Computed values

[DFT (LDA)] URuB4 (Cmmm, #65), under uniaxial strain of +3% in the [001] direction, other dimensions fixed: density of states within about 0.4 eV of the Fermi energy = 1.041 states/eV per atom
[DFT-PBEsol] Co3NiIn12 (Amm2): density of states within about 0.4 eV of the Fermi energy = 0.454 states/eV per atom
[DFT-PBEsol] USn3 (P4/mmm, #123), (110) plane strained biaxially by +4.5%: density of states within about 0.4 eV of the Fermi energy = 1.739 states/eV per atom, strain energy per atom = 44.88 meV atom⁻¹, mean in-plane stress (negative in compression) = 6.094 GPa
[DFT-r2SCAN] Y2C3 (I-43d), -2% uniaxial strain along [110]: density of states within about 0.4 eV of the Fermi energy = 0.293 states/eV per atom, strain energy per atom = 0.438 meV atom⁻¹, applied uniaxial stress (σ > 0 for tension) = -2.702 GPa
[DFT-PBEsol] FeIr2Al4 (I4/mmm, #139): density of states within about 0.4 eV of the Fermi energy = 0.350 states/eV per atom
[MS-B86bl] ScCrO4 (I4_1/amd, #141), input cell in Fddd, No. 70: density of states within about 0.4 eV of the Fermi energy = 0.325 states/eV per atom, spin polarization P close to the Fermi level = 99.90 %, maximum spin magnetic moment on a single atom = 0.999 Bohr magnetons, relative energy vs. the I41/amd polymorph = 0.000 meV atom⁻¹
[HISS] CuGa2Te4 (Aem2): density of states within about 0.4 eV of the Fermi energy = 0.383 states/eV per atom
[HSE06+D3(BJ)] Zr5S2Se4Te4 (P3m1, #156): density of states within about 0.4 eV of the Fermi energy = 0.150 states/eV per atom
[DFT-r2SCAN] V4Pd4AgAu3 (C2), -0.5% biaxial strain in the (001) plane: density of states within about 0.4 eV of the Fermi energy = 0.841 states/eV per atom, spin polarization P close to the Fermi level = 42.02 %, maximum spin magnetic moment on a single atom = 1.714 Bohr magnetons
[DFT-r2SCAN] Sr3Cd2SnGe (C2/c, #15): density of states within about 0.4 eV of the Fermi energy = 0.468 states/eV per atom, ΔE vs. Imm2 order = -2.945 meV atom⁻¹
[DFT-PBEsol] Cu2GaBSe4 (Ama2, #40): density of states within about 0.4 eV of the Fermi energy = 0.114 states/eV per atom
[DFT-PBEsol] MnNi (P4/mmm, #123), cell parameters taken from MnPd: density of states within about 0.4 eV of the Fermi energy = 0.966 states/eV per atom, maximum spin magnetic moment on a single atom = 3.607 Bohr magnetons
[r2SCAN+D3(BJ)] VZrPt2S8 (P3m1): density of states within about 0.4 eV of the Fermi energy = 0.269 states/eV per atom, spin polarization P close to the Fermi level = 68.41 %, maximum spin magnetic moment on a single atom = 1.393 Bohr magnetons
[DFT (LDA)] Mn2RuGa3 (P4/mmm): density of states within about 0.4 eV of the Fermi energy = 0.796 states/eV per atom, maximum spin magnetic moment on a single atom = 2.643 Bohr magnetons
[DFT (LDA)] FeCoAl2 (P4/mmm), P4/mmm order with 33% unlike pairs: density of states within about 0.4 eV of the Fermi energy = 0.782 states/eV per atom, spin polarization P close to the Fermi level = -30.15 %, maximum spin magnetic moment on a single atom = 0.487 Bohr magnetons, E_MAE (easy axis > 0) = 0.010 meV atom⁻¹, uniaxial magnetocrystalline anisotropy constant Ku (positive for easy axis) = 0.148 MJ/m³, orbital moment m_orb of the most strongly magnetic element = 0.026 Bohr magnetons
[DFT-r2SCAN] CaMn2P2 (I4/mmm, #139), ferromagnetic (001) planes stacked antiferromagnetically: density of states within about 0.4 eV of the Fermi energy = 0.605 states/eV per atom, maximum spin magnetic moment on a single atom = 2.608 Bohr magnetons [experiment: CaMn2P2 (P-3m1): ordered moment = 4.2 μB (single crystal, for Mn, 6 K, single-crystal neutron diffraction)]
[rSCAN] NbIrSi (Pnma, #62): density of states within about 0.4 eV of the Fermi energy = 0.340 states/eV per atom
[v2-sregTM] Ga4Al2NSb5 (Pm): density of states within about 0.4 eV of the Fermi energy = 0.166 states/eV per atom
[vdW-DF-C09] Mn3AuN (P-4m2): density of states within about 0.4 eV of the Fermi energy = 0.900 states/eV per atom, maximum spin magnetic moment on a single atom = 2.939 Bohr magnetons
[DFT-PBEsol] PdAg2Cu3Sn6 (P3m1, #156), -1% [0001] uniaxial strain: density of states within about 0.4 eV of the Fermi energy = 0.360 states/eV per atom, strain energy per atom = 0.843 meV atom⁻¹, applied uniaxial stress (σ > 0 for tension) = -1.238 GPa
[optB86b-vdW] Bi2SbTe4 (Imma, #74): density of states within about 0.4 eV of the Fermi energy = 0.385 states/eV per atom
[HSE06+D3(BJ)] NbMoSe4 (P-3m1, #164), under uniaxial strain of +1.5% in the [11-20] direction, other dimensions fixed: density of states within about 0.4 eV of the Fermi energy = 0.301 states/eV per atom
[DFT (LDA)] Au2CdGeTe4 (Pmm2, #25): density of states within about 0.4 eV of the Fermi energy = 0.370 states/eV per atom
[vdW-DF3-opt1] Ga4AlBN4Sb2 (Cm, #8): density of states within about 0.4 eV of the Fermi energy = 0.166 states/eV per atom